Task: estimate the r2SCAN+rVV10 result for fluorite-type SrCl2 [Fm-3m].
Answer: theoretical band gap 5.87 eV
In experiments on SrCl2 (Fm-3m), the band gap is 7.5 eV.

Task: estimate the DFT-r2SCAN result for RbSm2CuS4 [No. 63] (remark: 4f levels left out).
Answer: theoretical band gap 1.12 eV

Task: estimate the DFT-r2SCAN result for AlVO4 [No. 12].
Answer: theoretical band gap 2.72 eV

Q: What does DFT-r2SCAN give for AuCrSe2 [No. 166]?
A: The theoretical band gap is 0.69 eV.

Q: What does r2SCAN+U give for CrTi2F9 [C2]?
A: The theoretical band gap is 1.44 eV.

Q: What does r2SCAN+rVV10 give for Ag3InGa2Se6 [I-4]?
A: The theoretical band gap is 0.68 eV.

Q: What does DFT-r2SCAN give for RbNd2CuS4 [Cmcm] (remark: 4f levels left out)?
A: The theoretical band gap is 1.08 eV.

Q: What does r2SCAN+rVV10 give for Tl3ZrSb3S8 [R-3m]?
A: The theoretical band gap is 0.60 eV.

Q: What does DFT-r2SCAN give for Ba2Ti7O16 [R-3]?
A: The theoretical band gap is 2.86 eV.

Task: estimate the DFT-r2SCAN result for LiYSe2 [No. 166].
Answer: theoretical band gap 1.99 eV

Q: What does r2SCAN+rVV10 give for KGdTe4 [No. 125]?
A: The theoretical band gap is 0.45 eV.

Q: What does r2SCAN+rVV10 give for RbNaS [P4/nmm]?
A: The theoretical band gap is 2.97 eV.

Task: estimate the DFT-r2SCAN result for huntite-type NdAl3(BO3)4 (remark: 4f levels left out).
Answer: theoretical band gap 5.93 eV

Task: estimate the r2SCAN+rVV10 result for Ag3TaTe2Se2 [No. 35].
Answer: theoretical band gap 1.46 eV

Task: estimate the DFT-r2SCAN result for BaAgGaF6 [No. 149].
Answer: theoretical band gap 3.26 eV

Task: estimate the DFT-r2SCAN result for Sr6YAl(BO3)6 [No. 148].
Answer: theoretical band gap 5.74 eV

Q: What does DFT-r2SCAN give for Tb2SnS5 [No. 55] (remark: 4f levels left out)?
A: The theoretical band gap is 0.46 eV.

Task: estimate the r2SCAN+U result for LaMn3Cr4O12 [Im-3].
Answer: theoretical band gap 1.87 eV

Task: estimate the DFT-r2SCAN result for Cu2ZnGeSe2S2 [No. 31].
Answer: theoretical band gap 0.62 eV
In the lab, Cu2ZnGeSe2S2 (alloy, I-4) shows a band gap of 1.69 eV (film, external quantum efficiency edge).

Task: estimate the r2SCAN+U result for Sr5Mn5O13 [No. 83].
Answer: theoretical band gap 1.11 eV

Q: What does r2SCAN+rVV10 give for AgHg2InSe4 [No. 8]?
A: The theoretical band gap is 0.00 eV.

Task: estimate the DFT-r2SCAN result for brown phase BaNd2CuO5 (remark: 4f levels left out).
Answer: theoretical band gap 1.54 eV

Q: What does DFT-r2SCAN give for pyrochlore Sc2Si2O7 [No. 227]?
A: The theoretical band gap is 4.32 eV.

Task: estimate the r2SCAN+rVV10 result for Ag2Sn3Te4 [C2/m].
Answer: theoretical band gap 0.24 eV